Computed values

* KRbSeBr6 [P4/nmm, No. 129]: B3LYP calculated band-gap energy 3.0 eV
* low quartz (silica), (0001)-plane biaxial strain: +3%, cell clamped out of plane: PBEsol+D3(BJ)-ATM εs 5; vs measured: unstrained SiO2 (hexagonal, P3121): static permittivity = 4.5 (at 1 MHz)
* YRu2P2 [I4/mmm], +1% uniaxial strain along [001]: r2SCAN+SOC V/N 16 Å^3/atom
* ZrSn2S3Se3, two-dimensional (2D) nanosheet: PBE harmonic mean of the directional hole effective masses 0.222 m0
* RhCo3Ni4Al8 intermetallic [P4/mmm, No. 123], [001] axis strained uniaxially by +2.4%: LDA electronic density of states near the Fermi level (within about 0.4 eV) 0.487 states/eV per atom, energy relative to the unstrained structure 1.415 meV per atom, applied uniaxial stress (σ > 0 for tension) 1.876 GPa
* WVS4 [P-6m2]: optB86b-vdW net spin moment 0.1 μB/atom
* GST124, two-dimensional (2D) nanosheet: r²SCAN calculated band-gap energy 0.8 eV
* tungsten molybdenum oxide WMoO6 [P2_1/m, No. 11], biaxial ε∥ = -2%, (001) plane: rVV10 harmonic mean of the directional hole effective masses 1.724 m0, mean biaxial stress (tension positive) -6.034 GPa
* nickel platinum silicide Ni4Pt2Si3 [Amm2, No. 38], [010] axis strained uniaxially by +0.5%: PBEsol calculated band-gap energy 0.0 eV
* beryllium zinc sulfide BeZnS2 [P3m1, No. 156]: MACE-MPA-0 (machine-learned potential) (remark: without LO-TO splitting) ω_max(Γ) 517 cm⁻¹
* BiSbTe3 [R3m]: r2SCAN+D4 calculated band-gap energy 0.2 eV
* GaAl2BN4 [P3m1]: PBE harmonic mean of the directional hole effective masses 0.662 m0
* gallium selenide, two-dimensional (2D) nanosheet: LDA average two-dimensional elastic modulus E2D 77.16 N/m
* lithium chromium iron oxide Li5CrFe4O10 [R-3m, No. 166]: PBE+U net spin moment 0.1 μB/atom
* AgAlPt3O8 [R3m], -1% biaxial strain in the (0001) plane: PBE electron band mass 1.01 m0
* lead cadmium selenide PbCd3Se4 [Cm, No. 8], biaxial ε∥ = +2.4%, (100) plane: HSE06@PBE calculated band-gap energy 1.5 eV
* Si2GeO6 [C2, No. 5], [010] axis strained uniaxially by +1%: PBE (remark: doubtful) harmonic mean of the directional hole effective masses 3.589 m0
* scandium indium oxide ScInO3 [P6_3/mmc, No. 194]: PBEsol calculated band-gap energy 2.3 eV
* willemite-II silicon nitride: PBEsol V/N 10 Å^3/atom; vs measured: Si3N4 (P63/m): volume = 10.40 Å³/atom (295 K, diffraction)
* potassium zinc arsenide KZn4As3 [P4/mmm, No. 123]: r²SCAN harmonic mean of the directional hole effective masses 0.541 m0
* Ga2TeSe [P-3m1, No. 164], [1-100] axis strained uniaxially by -1.5%: PBE+D3(BJ) V/N 27 Å^3/atom
* Nb3CN2 [P-6m2]: PBEsol calculated band-gap energy 0.0 eV
* Si4CGe3 [Amm2, No. 38], [010] axis strained uniaxially by -1.6%: PBE+D3(BJ) energy relative to the unstrained structure 2.468 meV per atom, applied uniaxial stress (σ > 0 for tension) -2.765 GPa
* lead tin sulfide PbSn4S5 [I4/mmm, No. 139], constrained to the PbSn4Se5 lattice: vdW-DF calculated band-gap energy 0.6 eV